First-principles data

crystal, symmetry, case, theory, remark, result, experiment
Y₃AgZn₂, P4/mmm, -, DFT-PBEsol, -, density of states within about 0.4 eV of the Fermi energy 0.868 states/eV per atom, -
Rh4Sn3Pb5, P-43m, +1.2% uniaxial strain along [110], DFT (r2SCAN), without LO-TO splitting, top zone-centre optical mode 154 cm^-1, -
PtTiNb2S8, P3m1, -1.2% biaxial strain in the (0001) plane, DFT (LDA), -, density of states within about 0.4 eV of the Fermi energy 0.369 states/eV per atom; strain energy per atom 3.203 meV/atom; ⟨σ∥⟩ (tension positive) -2.517 GPa, -
Ga₂AlSbAs₂, C222, -, PET-MAD-S 1.6 (machine-learned potential), -, V/N 20 Å³/atom, -
ScInSnAl, Pmmm, -, DFT-PBEsol, -, E_f -0.4 eV per atom, -
La3LuCu4O4, I4mm, -, DFT-PBEsol, -, lowest zone-centre optic mode frequency (negative when imaginary) -44.59 cm^-1, -
diindium pentatelluride (In₂Te₅), I4/m, (001)-plane biaxial strain: -3%, DFT-PBEsol, -, V/N 32 Å³/atom, unstrained In2Te5 (C2/c): volume 35.19 Å³/atom (diffraction)
Ra2SrHf2O7, I4/mmm, -, DFT-PBEsol, -, effective mass of electrons 0.51 m_e, -
α-bismuth ferrite, -, (10-10)-plane biaxial strain: +1%, DFT (LDA), -, total magnetic moment per atom 0.0 Bohr magnetons per atom, "BiFeO3 (perovskite): saturation moment per atom 0.01 μB (in a saturating field, 5 K, weak ferromagnetism of canted antiferromagnet, epitaxial film, SQUID magnetometry)"
Cd3Hg2Se5, R3m, +0.5% biaxial strain in the (10-10) plane, DFT-PBEsol, without LO-TO splitting, top zone-centre optical mode 187 cm^-1, -
ordered PbGe₀.₆Si₀.₄, R3m, lattice parameters set to Sn₅Ge₃Si₂ values, DFT (r2SCAN), -, nearest-neighbor distance averaged over all atoms 2.677 Å; mean distance between the lead site and the 4 closest atoms 2.906 Å, -
WMoRhCu, Pmmm, -, DFT-PBEsol, -, E_f 0.1 eV per atom, -
NbTiN₂, Pmc2₁, -, DFT (r2SCAN), -, E_f -1.4 eV per atom, -
LiLuS₂, P-3m1, -, SevenNet-0 (machine-learned potential), -, E_f -1.8 eV per atom, -
Al4NAs2Bi, I-4, -, DFT (r2SCAN), -, length of lattice vector a 5.521 Å; cell length c 10.83 Å; ρ_calc 4.835 g/cm³; nearest-neighbor distance averaged over all atoms 2.183 Å, -
Al5PAs4, I-4m2, -, PBEsol+D3(BJ), -, harmonic mean of the directional hole effective masses 0.263 m_e, -